DFT results

PET-OMat-S+D3(BJ) (machine-learned potential) gives Li4Cl3Br (C2/m) (-1.2% biaxial strain in the (010) plane) an average volume per atom of 16.5 A^3/atom.
HSEsol predicts that a sheet of SbNbC2 (on the lattice of SbVC2) (remark: doubtful) has an ionization energy of 6.59 eV.
WC predicts that Pb2ZrSnO6 (I4mm, #107) has a theoretical band gap E_g of 2.27 eV.
GGA-PBE gives CoNi2Cu2 (R3m) (-0.5% biaxial strain in the (0001) plane) an average volume per atom of 11.2 A^3/atom.
PBE+U gives Fe2HgF6 (P42/mnm, #136) a magnetic moment of 0.00 μ_B/atom.
GGA-PBEsol gives monoclinic LiVO3 (under uniaxial strain of -1.5% in the [001] direction) an average volume per atom of 11.5 A^3/atom.
GGA-PBE predicts that CsH2AsO4 (P21/m, #11) (under uniaxial strain of -0.5% in the [100] direction) has a conduction-band effective mass of 0.56 m0.
mBJ gives CuPt-ordered Ga2PAs (R3m) (on the lattice of Al2PAs) a theoretical band gap E_g of 1.77 eV. When unstrained Ga2PAs (alloy, F-43m) is measured, the band gap is 2.0 eV (300 K).
GGA-PBEsol gives ZrGeO4 (I41/a, #88) a lattice constant a of 4.869 Å, a cell length c of 10.54 Å, a ρ of 6.061 g/cc, a mean nearest-neighbor separation of 1.840 Å, a shortest O–X distance (X in the first shell) of 1.780 Å and a maximum distance from O to its first-shell neighbors of 1.780 Å. Measurements on ZrGeO4 (I41/a) find a = 4.866, c = 10.55 Å.
SCAN gives Sn2AuIn (Fm-3m) a theoretical band gap E_g of 0.00 eV.
PET-MAD-S 1.6+D3(BJ) (machine-learned potential) gives BeIBr (Ima2, #46) ((001) in-plane biaxial strain of -1.2%) an average volume per atom of 30.2 A^3/atom.
SevenNet-l3i5 (machine-learned potential) gives In4AlP5 (R3m, #160) a lowest zone-center optical phonon frequency (negative if imaginary) of 46.49 1/cm.
r²SCAN predicts that Sn3C5 (P-43m) has a DOS(E_F) of 0.115 states/eV per atom.
DFT-LDA gives ScGaAlInO6 (R3) (+0.75% uniaxial strain along [0001]) a lattice constant a of 5.105 Å, a cell length c of 13.70 Å, a ρ of 5.679 g/cc, a mean nearest-neighbor separation of 1.947 Å, a shortest O–X distance (X in the first shell) of 1.901 Å and a maximum distance from O to its first-shell neighbors of 2.266 Å.
GGA-PBE predicts that TiC (P63mc, #186) has a ρ of 4.175 g/cc, a mean nearest-neighbor separation of 2.045 Å, a lattice constant a of 3.562 Å, a cell length c of 8.671 Å and an average distance from the Ti site to its 4 nearest neighbors of 2.078 Å. When TiC (Fm-3m) is measured, the density is 4.94 g/cm³ (theoretical density).
optB88-vdW gives ZrNbN2 (I41/amd, #141) ((001) in-plane biaxial strain of +2%) a DOS(E_F) of 0.467 states/eV per atom.
GGA-PBE gives SiO2 (P6222) (-1.5% uniaxial strain along [0001]) a lattice constant a of 5.137 Å, a cell length c of 5.501 Å, a ρ of 2.381 g/cc, a mean nearest-neighbor separation of 1.622 Å, a shortest Si–X distance (X in the first shell) of 1.622 Å and a maximum distance from Si to its first-shell neighbors of 1.622 Å. As measured, unstrained SiO2 (high quartz (hexagonal), P6222) has a = 5.01, c = 5.47 Å (high-temperature form). As measured, unstrained SiO2 (β-quartz, P6222) has a density of 2.53 g/cm³ (high-temperature phase).
SevenNet-l3i5 (machine-learned potential) predicts that ZrTiO4 (I-4m2, #119) (remark: without LO-TO splitting) has a highest-frequency Γ mode without LO–TO splitting of 637 1/cm. Experimentally, ZrTiO4 (alloy, Pbcn) has a highest zone-centre phonon of 799 cm⁻¹ (Raman spectroscopy).
GGA-PBEsol predicts that spinel Y2CdS4 (Fd-3m, #227) ((001) in-plane biaxial strain of -0.5%) (remark: without LO-TO splitting) has a highest-frequency Γ mode without LO–TO splitting of 334 1/cm.
AM05 predicts that a sheet of InTe (+1% uniaxial strain in its plane, at right angles to a shortest lattice vector) has an E_vac − E_CBM of 3.87 eV.
GGA-PBE gives rock-salt ZnS (Fm-3m) (remark: doubtful: it includes the strain energy of another functional's geometry) an energy difference ΔE with respect to the P63mc phase of 319.0 meV per atom.
GGA-PBE gives Pb2RuSnO6 (P4/mmm, #123) (at a pressure of 15 GPa) (remark: doubtful) a near-Fermi-level density of states (DOS, window half-width ≈ 0.2 eV) of 0.345 states/eV per atom and a largest on-site spin moment of 0.735 μB.
DFT-LDA predicts that CaMnZn (P4/nmm) (remark: without LO-TO splitting) has a highest-frequency Γ mode without LO–TO splitting of 222 1/cm.
GGA-PBEsol predicts that a 2D sheet of WMoS4 (uniaxially strained by +1.5% along a shortest lattice vector) has an E(ε) − E(0) of 2.527 meV per atom and an in-plane uniaxial stress (+ tensile, − compressive) of 1.977 N/m.
TPSS gives HfZrSi2O8 (P2, #3) a conduction-band effective mass of 0.95 m0.
rigid-ion Morse (force field) gives SrCaZr2O6 (Cmmm) a Voigt–Reuss–Hill shear modulus of 98.66 GPa, a VRH-averaged elastic modulus E of 247.9 GPa, an energy difference ΔE with respect to the P4/mmm phase of -42.49 meV per atom, a Hill-averaged Poisson ratio of 0.257, a longitudinal wave velocity of the polycrystalline aggregate of 7.835 km s⁻¹ and a S-wave velocity of the polycrystalline material of 4.483 km s⁻¹.
PET-MAD-S 1.6+D3(BJ) (machine-learned potential) predicts that In4SbAs3 (P-43m, #215) has a bulk modulus B_0 of 54 GPa.
DFT-LDA predicts that CoCu (P-6m2, #187) ((10-10) in-plane biaxial strain of +0.75%) has a magnetic moment of 0.72 μ_B/atom.
SevenNet-l3i5 (machine-learned potential) predicts that Mn2NAs (P-6m2, #187) has a lowest zone-center optical phonon frequency (negative if imaginary) of -278.6 1/cm.
GGA-PBEsol gives RuPtInSb (Cm) (+2.4% biaxial strain in the (001) plane) a near-Fermi-level density of states (DOS, window half-width ≈ 0.2 eV) of 0.497 states/eV per atom.
GGA-PBE gives GaAlNP (P3m1, #156) ((0001) in-plane biaxial strain of +0.8%) (remark: without LO-TO splitting) a highest-frequency Γ mode without LO–TO splitting of 680 1/cm.
WC predicts that Ta3VC4 (Pm-3m) has a theoretical band gap E_g of 0.00 eV.